First-principles data

With PBEsol, we obtain for InNaO2 (space group I-42d, #122) a harmonic mean of the directional hole effective masses of 0.878 mₑ.
With PBEsol, we obtain for Ga5N4P (space group I-4m2, #119) (+1% biaxial strain in the (001) plane) a cell volume per atom of 13 Å3/atom.
With r2SCAN, we obtain for Cl6KNiRh (space group P-31c, #163) (remark: doubtful: it includes the strain energy of another functional's geometry) a formation energy per atom of -1.2 eV/atom.
With HSE06, we obtain for MnNiO8Te2 (space group P-3m1, #164) (on the lattice of MnNiSe2O8) a largest on-site spin moment of 4.494 μ_B.
Experimentally, HgO (red, Pnma) has a formation enthalpy of -21.6 kcal/mol (298 K). With r2SCAN, we obtain for rock salt HgO (started as rocksalt) a formation energy per atom of -0.2 eV/atom.
Calculations on SiH8 (space group I-4m2) with LDA yield a harmonic mean of the directional hole effective masses of 1.299 mₑ.
In experiments on unstrained O3Tb2 (Ia-3), the band gap is 3.8 eV (optical edge). With r2SCAN, we obtain for A-type O3Tb2 (+2% biaxial strain in the (0001) plane) a calculated E_g of 0.7 eV.
With PBEsol, we obtain for Co2Fe8PdPt (space group C2/m, #12) a formation energy per atom of 0.0 eV/atom.
With PBEsol, we obtain for Pb3Sn3S4Se2 (space group P3m1) (-3% uniaxial strain along [11-20]) an energy difference ΔE with respect to the unstrained lattice of 4.368 meV/atom and an applied uniaxial stress (σ > 0 for tension) of -1.816 GPa.
With r2SCAN, we obtain for Cs2NiRhS4 (space group P2/c, #13) (-1% uniaxial strain along [010]) a lattice constant a of 7.752 Å, a unit cell dimension b of 7.371 Å, a length of lattice vector c of 6.417 Å, a crystal density of 5.209 g/cm³, a mean NN distance of 2.627 Å and a distance from cesium to the closest atom in its first coordination shell of 3.326 Å.
With PBEsol, we obtain for CaPdBN (space group P4/nmm) a cell volume per atom of 13 Å3/atom.
Calculations on CdSn3S3Te (space group R3m) with PBEsol yield a calculated E_g^dir of 1.258 eV.
Calculations on BrCdCl2Cs (space group P4/mmm, #123) with r2SCAN yield a formation energy per atom of -1.7 eV/atom.
Calculations on NbPtTaTe6 (space group Cm, #8) (-3% biaxial strain in the (001) plane) with HSE06 yield a calculated E_g of 0.0 eV.
With mTASK, we obtain for CaBPO5 (space group P3121) (remark: doubtful) an effective mass of electrons of 0.76 mₑ.
With r2SCAN, we obtain for Hf5Zn3 (space group P4/mmm, #123) a formation energy per atom of -0.2 eV/atom.
Experimentally, unstrained CuO (C2/c) has a volume of 10.13 Å³/atom (diffraction). With r2SCAN, we obtain for CuO (space group R3m, #160) (+1.6% biaxial strain in the (0001) plane) a cell volume per atom of 11 Å3/atom.
Calculations on Li2Lu2Pd2SiGe (space group R3m) with SCAN0 yield a calculated E_g^dir of 1.934 eV.
With SevenNet-0 (machine-learned potential), we obtain for N2SbU2 (space group P-3m1, #164) a bulk modulus B_0 of 100 GPa.
In experiments on unstrained GeO2 (quartz, P3121), the refractive index is 1.735. With HSE06+BSE, we obtain for α-quartz GeO2 (space group P3121) (+1.5% uniaxial strain along [1-100], other dimensions held) a ground-state direct-exciton binding energy of 0.782 eV and a RI at 589 nm (incl. excitons) of 1.767.
As measured, Au2Pb (Fd-3m) has a volume of 20.75 Å³/atom (diffraction). Calculations on cubic Laves phase Au2Pb with LDA yield a cell volume per atom of 21 Å3/atom.
With GFN1-xTB (tight binding), we obtain for MoPd8 (space group I4/mmm, #139) (-1.5% biaxial strain in the (001) plane) a cell volume per atom of 16 Å3/atom.
Calculations on Al2GeMgO6 (space group R-3, #148) with MACE-MPA-0 (machine-learned potential) yield a bulk modulus B_0 of 139 GPa.
Calculations on CuF2O3W (space group P21/m, #11) with BEEF-vdW yield a magnetic moment of 0.1 μB/atom.